formula & symmetry & case & method & remark & result & experimental value \\
\hline
Ta3NbCr2 & P4/mmm, tetragonal & - & HISS & - & density of states within about 0.2 eV of the Fermi energy 0.698 states/eV per atom & - \\
double antiperovskite Li6OSI2 & - & - & HSE06 & - & calculated energy gap 4.60 eV & - \\
Zn3CdTe4 & Amm2 & - & SevenNet-l3i5 (machine-learned potential) & without LO-TO splitting & highest-frequency Γ mode without LO–TO splitting 177 1/cm & - \\
Ti6Si2P & P-62m & - & MS-PBEl & - & density of states within about 0.2 eV of the Fermi energy 0.378 states/eV per atom & - \\
beta-cristobalite SiO2 & I-42d, tetragonal & - & non-SCC DFTB (tight binding) & without LO-TO splitting & highest-frequency Γ mode without LO–TO splitting 1172 1/cm & SiO2 (rutile (stishovite), P42/mnm): highest zone-centre phonon 967 cm⁻¹ (Raman scattering) \\
La3MoO6 & R-3 & - & optB88-vdW & not the ground state & maximum local spin moment 2.353 μ_B & - \\
BaPtZn & P6_3/mmc, hexagonal & +2% uniaxial strain along [11-20], other dimensions held & PBEsol & - & density of states within about 0.2 eV of the Fermi energy 0.450 states/eV per atom; energy difference ΔE with respect to the unstrained lattice 2.962 meV/atom; uniaxial stress (tension positive) 1.912 GPa & - \\
MgZn2O3 & I4/mmm, tetragonal & at 3 GPa & v2-sregTM & - & calculated energy gap 1.83 eV & MgZn2O3 (alloy, P63mc): band gap 3.99 eV (film, optical transmission) \\
PbSiO3 & Pm-3m, cubic & -3% biaxial strain in the (001) plane & PBEsol & - & volume per atom 9.9 Å^3/atom & unstrained PbSiO3 (P2/c): volume 14.93 Å³/atom (diffraction) \\
In2PAs & P3m1, trigonal & -1.2% biaxial strain in the (0001) plane & OFR2 & - & energy difference ΔE with respect to the unstrained lattice 3.901 meV/atom; average of the two in-plane principal stresses (tension taken as positive) -1.689 GPa & - \\
Al2SSe2 & Cc, monoclinic & +1% biaxial strain in the (010) plane & LDA & - & energy difference ΔE with respect to the unstrained lattice 0.967 meV/atom; average of the two in-plane principal stresses (tension taken as positive) 0.729 GPa & - \\
ZnHgTe2 & P3m1, trigonal & -1.5% biaxial strain in the (11-20) plane & HSE06 & - & volume per atom 31.6 Å^3/atom & - \\
YVSe4 & I41/a & - & SevenNet-l3i5 (machine-learned potential) & - & volume per atom 24.7 Å^3/atom & - \\
WMoN2 & Amm2 & - & PBEsol & - & density of states within about 0.2 eV of the Fermi energy 0.529 states/eV per atom; arithmetic mean of the Voigt and Reuss shear moduli 180.6 GPa; Young's modulus E in the Hill approximation 469.0 GPa; polycrystalline Poisson's ratio ν (Hill average) 0.298; aggregate compressional wave velocity VP 7.009 km s⁻¹; aggregate shear-wave velocity VS 3.758 km s⁻¹ & - \\
rock-salt SnTe & - & -0.75% uniaxial strain along [001] & HISS & - & calculated lowest direct bandgap 0.326 eV & unstrained SnTe (NaCl type, Fm-3m): band gap 0.18 eV (at L) \\
Rb2LuScS4 & P2/m, monoclinic & - & r2SCAN & - & mass density 4.267 g cm⁻³; avg. NN distance rNN 2.808 angstrom; a-axis length 6.777 angstrom; b-axis lattice constant 3.915 angstrom; length of lattice vector c 7.942 angstrom; angle between the a and c axes of the conventional cell 106.5 ° & - \\
HfCu4Pt & F-43m, cubic & - & PBEsol & - & polycrystalline Poisson's ratio ν (Hill average) 0.328; aggregate compressional wave velocity VP 4.726 km s⁻¹; aggregate shear-wave velocity VS 2.392 km s⁻¹; elastic-constant Debye temperature TD 339.0 K & - \\
WZnAl2 & I-4m2, tetragonal & +1% biaxial strain in the (001) plane & HSE06 & - & minimum optical phonon frequency ω_min at the Γ point (imaginary modes negative) 141.9 1/cm & - \\
Na2ThSnS4 & P2/m, monoclinic & - & PBEsol & - & minimum optical phonon frequency ω_min at the Γ point (imaginary modes negative) 57.08 1/cm; direction-averaged optical dielectric constant 6.779; static refractive index n(0) averaged over directions 2.604 & - \\
wurtzite InAs & P6_3mc, hexagonal & - & evGW0@r²SCAN & - & calculated energy gap 0.36 eV & InAs (wurtzite, P63mc): band gap 0.44 eV (nanostructure, 300 K, polarized photocurrent spectroscopy) \\
CdTl4Sb4S & R3m, rhombohedral & - & PET-MAD-S 1.6 (machine-learned potential) & - & elastic stiffness constant C44 13.03 GPa; polycrystalline Poisson's ratio ν (Hill average) 0.339; aggregate compressional wave velocity VP 2.970 km s⁻¹; aggregate shear-wave velocity VS 1.466 km s⁻¹; elastic-constant Debye temperature TD 149.7 K & - \\
Pt5In & P-62m, hexagonal & +0.8% biaxial strain in the (0001) plane & r²SCAN+SOC & - & density of states within about 0.2 eV of the Fermi energy 0.902 states/eV per atom; energy difference ΔE with respect to the unstrained lattice 1.690 meV/atom; average of the two in-plane principal stresses (tension taken as positive) 2.096 GPa & - \\
Ga2AlNAs2 & Cm, monoclinic & - & r2SCAN & - & a-axis length 12.37 angstrom; b-axis lattice constant 3.740 angstrom; length of lattice vector c 5.199 angstrom; mass density 5.018 g cm⁻³; avg. NN distance rNN 2.111 angstrom; mean nearest-neighbour (NN) separation for aluminum 1.878 angstrom & - \\
Fe3CoNi2 & Pmmm, orthorhombic & - & PBEsol & - & a-axis length 2.470 angstrom; b-axis lattice constant 3.509 angstrom; length of lattice vector c 7.455 angstrom; mass density 8.837 g cm⁻³; avg. NN distance rNN 2.470 angstrom & - \\
Sr3PbO4 & Amm2, orthorhombic & - & r²SCAN+rVV10 & - & volume per atom 17.2 Å^3/atom & - \\
SnGe2N4 & Imma & +1.5% biaxial strain in the (010) plane, other dimensions held & r2SCAN & - & calculated energy gap 0.99 eV & - \\
Ba5SrZrO8 & Immm & - & PBEsol & - & CBM effective mass 0.64 m_0 & - \\
TlGe2Sb & I-42d, tetragonal & - & HSE06 & - & volume per atom 30.0 Å^3/atom & - \\
CsYBiH & P3m1, trigonal & - & r²SCAN+D3(BJ)-ATM & - & volume per atom 37.9 Å^3/atom & - \\
ReFe2In & Fm-3m, cubic & - & PBEsol+DMFT & - & maximum dynamically screened moment of a d shell in the paramagnetic state 1.250 μ_B; largest instantaneous d-electron local moment 2.057 μ_B; m*/m_band 3.251 & - \\
Na6OSe2 & P-3m1, trigonal & on the lattice of Na6OTe2 & PBEsol & without LO-TO splitting & highest-frequency Γ mode without LO–TO splitting 341 1/cm & - \\
LaTeSe2O & P4/nmm, tetragonal & - & SevenNet-l3i5 (machine-learned potential) & - & minimum optical phonon frequency ω_min at the Γ point (imaginary modes negative) 30.28 1/cm & - \\